At the PET-OMat-S (machine-learned potential) level, Fe2Rh6Al3Ga in I4mm shows a shear modulus (Hill average) of 84.87 GPa, a Young's modulus (Hill average) of 220.8 GPa, a highest zone-centre vibration of the computed cell of 340.9 cm⁻¹, an energy of mixing from FeRh3Al2 and FeRh3Ga2 in the P4/mmm structure of 0.702 meV/atom, a Poisson's ratio (Hill average) of 0.301 and a longitudinal speed of sound in a polycrystal of 5.769 km/s.
According to PET-OMAD-S (machine-learned potential), WNbSi2 in P4mm has a formation energy of -0.36 eV per atom.
At the DFT (PBEsol) level, YC in R-3m shows a density of states within about 0.2 eV of the Fermi level of 0.507 states/eV per atom, a mean Fermi velocity of 3.776 10⁵ m/s, a Drude plasma energy (mean over directions) of 4.460 eV, a Drude plasma energy (in the basal plane) of 5.315 eV, a Drude plasma energy (along c) of 1.779 eV and a resistivity times mean free path, ρλ (mean over directions) of 12.42 10⁻¹⁶ Ω m².
At the r2SCAN meta-GGA level, Sr6SnGeNF in F-43m (on the lattice of Sr6SnPbNF) shows a lowest optical phonon at the zone centre (negative if imaginary) of -38.34 cm⁻¹.
According to optB88-vdW, InGaBSb3 in Imm2 (remark: doubtful: it includes the strain energy of another functional's geometry) has a formation energy of 0.24 eV per atom.
According to DFT (PBEsol), Y2In2Se in R-3m has a resistivity at 300 K of 34.9 μΩ cm.
According to DFT-LDA, RbIrS2 in P-3m1 has a lowest optical phonon at the zone centre (negative if imaginary) of 75.10 cm⁻¹.
According to TM, CTiV in P-3m1 (2:2 superlattice) has a density of states within about 0.4 eV of the Fermi level of 0.783 states/eV per atom.
At the r2SCAN meta-GGA level, Nb2Pd in Fmmm (-0.5% biaxial strain parallel to (100)) shows a lowest optical phonon at the zone centre (negative if imaginary) of 89.81 cm⁻¹.
According to vdW-DF-cx, YNiAl5 in P4/mmm has a density of states within about 0.2 eV of the Fermi level of 0.332 states/eV per atom.
At the r²SCAN+SOC level, LiInGeF6 in P312 shows a hole mass (harmonic mean over directions) of 1.380 m_e.
According to r2SCAN meta-GGA, BaLa2O4 in Cmcm has a lattice constant a of 3.632 Å, a lattice constant b of 12.04 Å, a lattice constant c of 11.79 Å, a density of 6.177 g/cm³ and a mean distance to the nearest neighbour of 2.443 Å.
At the PBE0 level, CaMg5Se6 in C2/m (+0.5% biaxial strain parallel to (100)) shows a computed smallest direct gap of 3.961 eV.
According to DFT (PBEsol), ZrV4W in F-43m has a Poisson's ratio (Hill average) of 0.430, a longitudinal speed of sound in a polycrystal of 5.152 km/s, a transverse speed of sound in a polycrystal of 1.806 km/s and an elastic Debye temperature of 248.7 K.
At the r2SCAN meta-GGA level, Cd6SeTe5 in P-4m2 shows a mean electron effective mass of 0.09 electron masses.
At the vdW-DF-cx level, AgCuS in P63/mmc (remark: doubtful: it relaxed to a cell whose proportions differ from the given one's by over 8%) shows a computed band gap of 0.00 eV. Experiment gives AgCuS (room-temperature orthorhombic (beta), Cmc21) a band gap of 0.9 eV (optical diffuse reflectance).